First-principles data

We ran r²SCAN on Mg-site Na (5-fold site) in Mg$_{3}$BN$_{3}$ (P4/mmm) (1/24 substitution) and found that its cell length a is 3.089 Å, its length of lattice vector c is 7.850 Å, its average distance from the impurity site to the 5 nearest atoms is 2.363 Å and its volumetric strain based on volume per atom is 0.338 %.
We ran r²SCAN+D3(BJ) on Se-site S in Bi$_{3}$SbSeTe$_{5}$ (R3m) (1/4 substitution) and found that its cell length a is 4.317 Å, its length of lattice vector c is 61.69 Å, its average distance from the impurity site to the 3 nearest atoms is 2.774 Å and its volumetric strain based on volume per atom is -0.407 %.
When Pd-site Bi (9-fold site) in Pd$_{3}$S (Cmcm) (1/24 substitution) is calculated with r²SCAN, the cell length a is 7.557 Å, the lattice constant b is 5.397 Å, the length of lattice vector c is 6.341 Å, the average distance from the impurity site to the 2 nearest atoms is 2.750 Å and the volumetric strain based on volume per atom is 2.421 %.
We ran r²SCAN on Cu$_{7}$BiO$_{12}$ (Im-3) and found that its cell length a is 7.269 Å.
We ran HSE on Cu-site Re in MgCu$_{2}$SiS$_{4}$ (Pmn2$_{1}$) (1/8 substitution) and found that its cell length a is 7.529 Å, its lattice constant b is 6.524 Å, its length of lattice vector c is 6.196 Å, its average distance from the impurity site to the 4 nearest atoms is 2.355 Å and its volumetric strain based on volume per atom is 0.239 %.
When Se-site As (site 2 of 2) in ordered In$_{0.5}$Al$_{0.5}$Se (Cc) (1/16 substitution) is calculated with GGA-PBEsol, the cell length a is 9.742 Å, the lattice constant b is 8.395 Å, the length of lattice vector c is 6.482 Å, the average distance from the impurity site to the 2 nearest atoms is 2.430 Å and the volumetric strain based on volume per atom is -2.102 %.
We ran r²SCAN on Sc3ZrPd2 (P4/mmm) and found that its cell length a is 3.325 Å, its length of lattice vector c is 10.77 Å, its density is 6.125 g/cc, its mean nearest-neighbour distance is 2.905 Å and its shortest interatomic contact is 2.832 Å.
When YGe (I41/amd) is calculated with r²SCAN, the cell length a is 4.119 Å, the length of lattice vector c is 21.53 Å, the density is 5.873 g/cc, the mean nearest-neighbour distance is 2.866 Å and the shortest interatomic contact is 2.766 Å.
When WNi3Zn2 (P4/mmm) is calculated with r²SCAN, the cell length a is 2.669 Å, the length of lattice vector c is 10.17 Å, the density is 11.24 g/cc, the mean nearest-neighbour distance is 2.517 Å and the shortest interatomic contact is 2.488 Å.
We ran r²SCAN on ordered Cd$_{0.5}$Zn$_{0.5}$S$_{0.5}$Se$_{0.5}$ (P-4m2) and found that its cell length a is 4.056 Å and its length of lattice vector c is 11.65 Å.
As measured, Sb2Te (P-3m1) has a = 4.272, c = 17.633 Å. We ran r²SCAN+rVV10 on hexagonal Sb2Te (P-3m1) and found that its cell length a is 4.311 Å and its length of lattice vector c is 17.79 Å.
We ran r²SCAN on InGa$_{3}$Al$_{3}$N$_{7}$ (R3m) and found that its cell length a is 3.186 Å and its length of lattice vector c is 55.08 Å.